formula, symmetry, case, functional, remark, result, observed
Hf2TaSi2, P4/mbm, "(100) facet, 6.8 Å thick", PET-OMat-S (machine-learned potential), -, specific surface energy 2.51 J/m², -
Pb3CdSSe3, Cm, "(010) surface, 6.3 Å film", DFT-LDA, -, electron affinity 4.38 eV, -
Ti2In3, P4/m, "(110) facet, 9.5 Å thick", mBEEF, -, work function Φ 4.29 eV, -
HfNi2B2, I4/mmm, "(100) facet, 10.2 Å thick", HSE06 hybrid DFT, -, calculated bandgap 0.00 eV, -
TiRhCu4, F-43m, -, HISS, -, average DOS within approximately ±0.4 eV of the Fermi level 0.500 states/eV per atom, -
cubic perovskite BZO, -, "Zr-site La, 1/8 substitution", r2SCAN meta-GGA, -, cell parameter a 4.245 Å; average distance from the dopant site to its 6 nearest neighbors 2.286 Å; change in cell volume per atom 2.760 %, -
ZrTa3Al2C2, P3m1, -, MACE-MPA-0 (machine-learned potential), -, E_form -0.59 eV atom⁻¹, -
Fe2Si (diiron silicide), P-3m1, "Fe-site Os (next to 8 Fe), 1/24 substitution", SCAN+rVV10, "doubtful: the run may have ended in a false, metastable or unconverged electronic or spin state", average DOS within approximately ±0.4 eV of the Fermi level 0.666 states/eV per atom; spin polarization near the Fermi level -29.01 %; total magnetic moment per cell 44.27 μ_B; largest on-site spin moment 2.734 μ_B, -
Ta8Ir, I4/mmm, "(110) facet, 6.8 Å thick", HSE12s, doubtful: it includes the strain energy of another functional's geometry, specific surface energy 3.02 J/m², -
CaRhSiN, P4/nmm, "(100) facet, 7.7 Å thick", r2SCAN meta-GGA, doubtful, average DOS within approximately ±0.2 eV of the Fermi level 0.231 states/eV per atom, -
HfS2Br2, C2/m, "2D form, 2L", rev-vdW-DF2, -, cleavage energy E_cl 0.22 J/m², -
Hf2ZrN2, R3m, -, r2SCAN meta-GGA, -, E_form -1.53 eV atom⁻¹, -
Nb4SnC2P, P-6m2, "Sn-site Bi, 1/4 substitution", optB88-vdW, doubtful: it includes the strain energy of another functional's geometry, ΔE_sub 0.76 eV, -
IrPtGe, F-43m, "Pt-site Pd, 1/8 substitution", BEEF-vdW, -, average DOS within approximately ±0.4 eV of the Fermi level 0.373 states/eV per atom, -
NiCu5, P-3m1, "(11-20) facet, 5.0 Å thick", r2SCAN meta-GGA, -, average nearest-neighbor distance 2.419 Å; vertical distance between the film's topmost and bottommost nuclei 3.615 Å; shortest interatomic contact 2.339 Å, -
PtS2, Pbca, "sheet, 1 layer", sX-LDA, -, calculated bandgap 2.63 eV, "PtS2 (1T layered, P-3m1): band gap = 1.03 eV (few layers, film, 3.8 nm, 77 K, STS)"
Sc2ZrIr9, P4/mmm, "neutral missing Ir atom (site 1 of 4), supercell size: 24 atoms", N12, -, average DOS within approximately ±0.4 eV of the Fermi level 0.931 states/eV per atom, -
Ca4ZrPd5, -, "(110) surface slab, approximately 10 Å thick, {110} in cubic notation", SG4, -, work function Φ 3.03 eV, -
Hf3ZrN3, R3m, "(11-20) facet, 4.8 Å thick", r2SCAN meta-GGA, -, work function Φ 3.43 eV, -
YScCr2O8, I-4m2, "(100) surface, 10.4 Å film", PET-OMat-S (machine-learned potential), -, specific surface energy 0.38 J/m², -
ordered Sr0.8Ca0.2S, I4/mmm, "neutral missing S atom (next to 4 Ca and 2 Sr), supercell size: 30 atoms", r2SCAN meta-GGA, -, total magnetic moment per cell 0.000 μ_B; largest on-site spin moment 0.000 μ_B, -
CrCuAl2, P4/mmm, -, WC, -, average DOS within approximately ±0.4 eV of the Fermi level 0.565 states/eV per atom; spin polarization near the Fermi level 2.81 %; largest on-site spin moment 1.744 μ_B, -
KNa2Cu3P2, R-3m, "Zn substituting for Cu, 1 in 12", optPBE-vdW, -, calculated width of the largest electronic gap close to E_F 0.606 eV; calculated electronic gap between occupied and empty levels 0.000 eV, -
MnRu5Al4, P4/mmm, -, DFT (PBEsol), -, calculated bandgap 0.00 eV, -